Simulation summary

Q: What does r2SCAN+rVV10 give for Li2H (space group Pbcn)?
A: The net magnetization is 0.0 μ_B/atom.

Q: What does HSE06 give for cubic Gd₂W₃O₁₂ (space group P2₁3)?
A: The optical dielectric constant is 2.47, the frequency of the lowest Γ-point optical mode is 34 cm⁻¹, the maximum phonon frequency ω_max at Γ (with NAC) is 1032 cm⁻¹ and the width of the negative-permittivity region between 770 and 1250 cm⁻¹ is 127 cm⁻¹.

Q: What does r2SCAN+rVV10 give for orthorhombic HgGa₂Te₄ (space group P2₁2₁2₁)?
A: The theoretical density is 6.32 g/cm³, the energy above the lowest-energy combination of other phases is 15 meV/atom and the cohesion energy is 2.74 eV atom⁻¹.
Experiment gives HgGa2Te4 (I-4) a density of 6.42 g/cm³ (direct experimental density, not x-ray).

Task: estimate the r2SCAN result for the (011̄8) surface plane of rhombohedral Y₂Al₂C₃ (space group R3̄m).
Answer: surface formation energy 1.6 J/m2

Task: estimate the r2SCAN result for Cs2Sr2SbAsO6 (space group P21).
Answer: theoretical density 4.37 g/cm³, energy above the lowest-energy combination of other phases 45 meV/atom and cohesion energy 4.40 eV atom⁻¹

Q: What does r2SCAN give for the (114) surface plane of orthorhombic TaW₃ (space group Immm)?
A: The surface formation energy is 3.7 J/m2.

Task: estimate the r2SCAN result for Cs7Rb2AuO (space group Cmcm).
Answer: ΔHf -0.4 eV atom⁻¹

Task: estimate the r2SCAN result for tetragonal MgSnP₂ (space group I4̄2d).
Answer: mean atomic volume 25 Å3/atom

Task: estimate the HSE06 result for orthorhombic PdGe₂O₆ (space group Pnnm).
Answer: calculated direct band gap 2.54 eV, calculated Eg^SOC 2.56 eV, theoretical density 6.66 g/cm³ and energy above the lowest-energy combination of other phases 66 meV/atom

Q: What does r2SCAN+rVV10 give for orthorhombic VTcN₄H₄ (space group Pbcm)?
A: The mean atomic volume is 8 Å3/atom.

Q: What does r2SCAN give for rhombohedral Tl₄RuF₆ (space group R3̄c)?
A: The bulk elastic modulus is 34 GPa.

Task: estimate the r2SCAN result for orthorhombic AlSbO₄ (space group Cmmm) (temperature: 300, grain: 20).
Answer: r2SCAN BTE lattice thermal conductivity along c at 300 K 58.71 W m⁻¹ K⁻¹

Q: What does HSE06 give for Ga2SiPo (space group I-42d)?
A: The calculated direct band gap is 0.91 eV.

Q: What does r2SCAN give for trigonal Li₈AlN (space group P3m1) (no spin)?
A: The calculated band gap is 0.0 eV.

Task: estimate the Boltzmann equation in the hybrid HSE06 result for orthorhombic MnPt₃O₆ (space group Cmmm) (temperature: 300).
Answer: HSE06-BTE average phonon linewidth normalized by frequency at 300 K 0.85 % and proportion of lattice thermal conductivity due to interband phonon tunnelling at 300 K (Boltzmann transport, HSE06) 0.57 %

Task: estimate the r2SCAN result for tetragonal Pd₅TlGe (space group P4/mmm).
Answer: net magnetization 0.0 μ_B/atom

Task: estimate the r2SCAN+U result for monoclinic Ba₅SrFe₄Ga₂Si₃O₂₁ (space group P2).
Answer: mean atomic volume 15 Å3/atom

Q: What does r2SCAN+rVV10 give for SC16 GaAs?
A: The shear modulus is 53 GPa and the elastic modulus is 127 GPa.
As measured, GaAs (F-43m) has a shear modulus of 46.6 GPa and a Young's modulus of 116 GPa.

Task: estimate the r2SCAN result for monoclinic NbMoGeAs₃ (space group Cm).
Answer: bulk elastic modulus 138 GPa

Task: estimate the HSE06 with independent particles, at long wavelengths result for monoclinic Tl₃MoF₆ (space group C2/m) (wavelength: 193).
Answer: static birefringence Δn (HSE06, IPA) 0.026

Q: What does HSE06, of the electrons alone, at long wavelengths give for Mg3MoO6 (space group R3)?
A: The birefringence Δn is 0.028 and the RI is 1.979.

Q: What does r2SCAN+rVV10 give for orthorhombic Li₃Zr₂TiRh₃Sn₂Ge (space group Imm2)?
A: The theoretical density is 7.72 g/cm³ and the cohesion energy is 4.97 eV atom⁻¹.

Q: What does r2SCAN, at 300 K with vibrations give for hexagonal LaNiAsO₆ (space group P6̄c2)?
A: The vibrationally corrected r²SCAN volume at 300 K is 12.06 Å3/atom.

Q: What does an optimally tuned hybrid with spin-orbit coupling give for orthorhombic Rb₂ZrAs₂ (space group Ibam)?
A: The calculated band gap is 1.6 eV.

Task: estimate the r2SCAN result for cubic LiTiO₂ (space group Fd3̄m).
Answer: ΔHf -2.8 eV atom⁻¹

Q: What does r2SCAN+U give for CuAuO2 (space group P21/c) (temperature: 300)?
A: The largest principal value of the r2SCAN+U BTE lattice thermal conductivity tensor at 300 K is 15.15 W m⁻¹ K⁻¹, the directionally averaged isotopically pure lattice thermal conductivity κ_lat at 300 K from the Boltzmann transport equation with r²SCAN+U is 11.75 W m⁻¹ K⁻¹, the 4-phonon to total scattering rate ratio τ_4ph⁻¹/τ_tot⁻¹ for heat-carrying modes (phonon BTE, r2SCAN+U, 300 K) is 18.2 %, the mean free path at which the normalized cumulative κph reaches 0.5 at 300 K in r²SCAN+U BTE calculations is 24.0 nm, the BTE-calculated LTC along the a axis at 300 K using r2SCAN+U is 9.41 W m⁻¹ K⁻¹ and the lattice thermal conductivity along the b axis at 300 K (BTE, r2SCAN+U) is 10.26 W m⁻¹ K⁻¹.

Task: estimate the ensemble Monte Carlo (on r2SCAN's valleys corrected by HSE06) result for tetragonal CuIn₅Se₈ (space group P4̄2m) (bands: hse06, direction: fastest, kelvin: 300, field: 20, length: 50).
Answer: peak electron drift velocity 1.51 10⁷ cm/s, electric field to reach 90% of the maximum electron drift velocity 15 kV/cm, electric field at peak electron drift velocity 19 kV/cm, drop in electron drift velocity from its peak to its value at twice the peak field 27 %, electron drift velocity under an applied field of 20 kV/cm 1.50 10⁷ cm/s and mean electron energy ⟨E⟩ (F = 20 kV/cm) 0.297 eV

Q: What does r2SCAN+U give for trigonal Rh₂WO₆ (space group P3̄1m)?
A: The bulk elastic modulus is 272 GPa.

Q: What does Boltzmann equation in r2SCAN+U give for WBO3 (space group R-3c) (temperature: 300) (remark: without scattering by spins)?
A: The average lattice thermal conductivity at 300 K (r2SCAN+U) is 35.2 W m⁻¹ K⁻¹, the κ_lat along the lowest-conductivity axis (T = 300 K, BTE, r²SCAN+U) is 33.56 W m⁻¹ K⁻¹ and the ratio of maximum to minimum directional lattice thermal conductivity at 300 K from the Boltzmann transport equation with r2SCAN+U is 1.07.

Q: What does HSE06 give for monoclinic Tl₂CuAuGe₂Te₆ (space group C2/c)?
A: The calculated direct band gap is 0.76 eV.

Task: estimate the r2SCAN with independent particles and HSE06's gap result for Li2TaNbO6 (space group R3).
Answer: V-number 28.6, spread of the absorption onset energy E_onset between polarisations 0.06 eV, IPA optical dielectric constant 4.49, theoretical maximum solar cell efficiency for a film 500 nm thick 0.0 % and optical absorption coefficient α at 589 nm 0.00 per μm

Q: What does r2SCAN give for rhombohedral Ta₂CuC (space group R3̄m)?
A: The ΔHf is -0.3 eV atom⁻¹.